Computed values

Crystal & Symmetry & Case & Method & Remark & Result & experiment \\
\hline
TaW3S8 & Pmm2, #25 & under 2 GPa pressure & r2SCAN+D3(BJ) & - & longest center-to-vertex distance in the S coordination polyhedron 2.441 angstrom; volume change -3.474 % & - \\
PbSiPAs & R3m & at 4 GPa & DFT-LDA & doubtful & density of electronic states g(E) within roughly 0.2 eV on either side of the Fermi level 0.270 states/eV per atom & - \\
SnGe & Pmma, #51 & - & PW91 & doubtful & density of electronic states g(E) within roughly 0.2 eV on either side of the Fermi level 0.114 states/eV per atom & - \\
Cd3Zn3C2Te2 & Cmm2, #35 & - & PET-OMAD-S (machine-learned potential) & without LO-TO splitting & highest phonon wavenumber at q = 0 (without LO–TO splitting) 666 cm^-1 & - \\
SnGe5N8 & Pm, #6 & (001) plane strained biaxially by -1.2% & r2SCAN meta-GGA & - & mean atomic volume 12.8 Å3/atom & - \\
Mg3CdO4 & Pm-3m & +2% biaxial strain in the (001) plane, other dimensions held & DFT (PBEsol) & without LO-TO splitting & highest phonon wavenumber at q = 0 (without LO–TO splitting) 561 cm^-1 & - \\
alpha-Ti3C2Si & - & (0001) plane strained biaxially by +0.8% & CHGNet 0.3.0 (machine-learned potential) & - & mean atomic volume 12.1 Å3/atom & unstrained Ti3C2Si (P63/mmc): volume 11.96 Å³/atom (diffraction) \\
NiAs-type magnesium sulfide & - & - & r2SCAN+D3(BJ) & - & mean atomic volume 17.3 Å3/atom & MgS (Fm-3m): volume 17.61 Å³/atom (diffraction) \\
chalcopyrite copper gallium sulfide & - & - & r2SCAN meta-GGA & - & lattice constant a 5.320 angstrom; c-axis length 10.51 angstrom; ρ 4.408 g/cm3; mean NN distance 2.294 angstrom; shortest S nearest-neighbour distance 2.294 angstrom; longest center-to-vertex distance in the S coordination polyhedron 2.294 angstrom & a = 5.36 Å (298 K), density 4.35 g/cm³ (gallite, calculated from X-ray cell) \\
BaCaFeNbO6 & F-43m, #216 & same cell size and shape as SrCaFeNbO6 & DFT (PBE) & - & largest on-site spin moment 2.467 Bohr magnetons & - \\
ScInYGaN4 & P2/m, #10 & -1.6% uniaxial strain parallel to [100] & DFT (PBEsol) & doubtful: the gap is so narrow that the bands may be inverted & electron effective mass 0.07 mₑ & - \\
In2Ga2Se3Te & Fmm2, #42 & +5.4% shear, axes [010] and [001] & DFT (PBEsol) & - & mean NN distance 2.640 angstrom; shortest Te nearest-neighbour distance 2.639 angstrom; longest center-to-vertex distance in the Te coordination polyhedron 2.639 angstrom & - \\